DFT results

formula & symmetry & case & theory & remark & result & experiment \\
\hline
PdZr6Te2 & No. 157 & neutral zirconium-site vacancy (12-fold site), 27-atom cell, from the pure elements & DFT (PBEsol) & - & E_form 2.1 eV & - \\
PbWO4 & No. 198 & substitutional vanadium on the tungsten site, 1 in 4 & DFT (r2SCAN) & - & unit cell dimension a 7.295 Å; average distance from the dopant site to its 4 nearest neighbors 1.723 Å; change in cell volume per atom -3.522 % & - \\
PdLa4SeS2 & No. 10 & - & DFT (r2SCAN) & - & density of states within about 0.4 eV of the Fermi energy 0.591 states/eV per atom & - \\
RuMoGe & No. 187 & (11-20) slab, 10.5 Å film & hybrid DFT (HSE06) & - & density of states within about 0.2 eV of the Fermi energy 0.544 states/eV per atom & - \\
Sr2TeI2 & No. 12 & - & rev-vdW-DF2 & - & V/N 42 Å3/atom & - \\
MgCuSb & P63mc & (10-10) surface, 7.5 Å film & DFT (r2SCAN) & - & E_vac − EF 4.2 eV & - \\
Ga2MnS3Te & No. 1 & substitutional titanium on the gallium site (site 1 of 2), 1 in 10 & MACE-MPA-0+D3(BJ) (machine-learned potential) & - & substitution energy E_sub -0.8 eV & - \\
shandite-type Tl2Pd3S2 & - & neutral nitrogen at an interstitial site, 28-atom cell & hybrid DFT (HSE06) & - & density of states within about 0.4 eV of the Fermi energy 0.358 states/eV per atom & - \\
Cs2KIrH6 & Fm-3m & neutral Cs vacancy, 40-atom cell & DFT (r2SCAN) & - & mean outward relaxation of the nearest neighbours around the defect 0.060 Å; largest displacement of a host atom 0.378 Å & - \\
Ti2CoSe4 & - & (110)-cut slab, about 10 Å thick, with S for the outermost Se & DFT (PBEsol) & - & density of states within about 0.2 eV of the Fermi energy 0.581 states/eV per atom; spin polarisation near the Fermi level -24.25 %; maximum spin magnetic moment on a single atom 0.898 μ_B & - \\
BaAgSbSe3 & P21/m & (010) surface, 10.6 Å film & optB88-vdW & doubtful: it includes the strain energy of another functional's geometry & surface energy per unit area 0.7 J/m2 & - \\
CoMn4Te6 & No. 148 & - & PET-OMat-S (machine-learned potential) & - & V/N 23 Å3/atom & - \\
Cu2Nb & No. 139 & (100) slab, 5.4 Å film & DFT (r2SCAN) & - & density of states within about 0.2 eV of the Fermi energy 1.266 states/eV per atom & - \\
gallium tantalate & No. 109 & substitutional tungsten on the tantalum site, 1 in 8 & RS-DDH & doubtful & calculated width of the largest electronic gap close to EF 2.310 eV & undoped GaTaO4 (P2/c): band gap = 4.61 eV (powder, diffuse reflectance) \\
In3Zr2Sc & No. 65 & (100) slab, 13.2 Å film & r2SCAN-L & - & E_vac − EF 3.8 eV & - \\
Cu2MgP2O8 & No. 5 & neutral oxygen-site vacancy (site 2 of 4), 52-atom cell, from the pure elements & hybrid DFT (HSE06) & doubtful: it includes the strain energy of another functional's geometry & E_form 4.1 eV & - \\
Cs2TaBr6 & Fm-3m & (110) surface, 3.8 Å film & SOGGA & - & E_vac − EF 3.5 eV & - \\
CrIr5 & Amm2 & (110) surface, 4.6 Å film & DFT (PBEsol) & doubtful & density of states within about 0.2 eV of the Fermi energy 1.165 states/eV per atom; spin polarisation near the Fermi level -0.89 %; maximum spin magnetic moment on a single atom 1.580 μ_B & - \\
manganese(II) pyroarsenate & No. 12 & (110) slab, 10.4 Å film & hybrid DFT (HSE06) & not the ground state & calculated band gap 3.3 eV & - \\
Hf2InSc2N5 & No. 12 & neutral oxygen at an interstitial site, 30-atom cell, from the pure elements & DFT (r2SCAN) & - & E_form -1.1 eV & - \\
CaMg4Pd2 & P42/mnm & Sn substituting for Mg, 1 in 16 & SG4 & doubtful: it includes the strain energy of another functional's geometry & substitution energy E_sub -0.8 eV & - \\
Sn2InSb3 & No. 139 & substitutional selenium on the antimony site (next to 1 In and 5 Sn), 1 in 15 & DFT (r2SCAN) & - & substitution energy E_sub -0.8 eV & - \\
CuPd2Hf & No. 59 & (100) slab, 9.1 Å film & hybrid DFT (HSE06) & - & calculated band gap 0.0 eV & - \\
RbKAuSb & Ama2 & - & DFT (r2SCAN) & - & unit cell dimension a 6.781 Å; cell length b 7.883 Å; cell length c 10.79 Å & - \\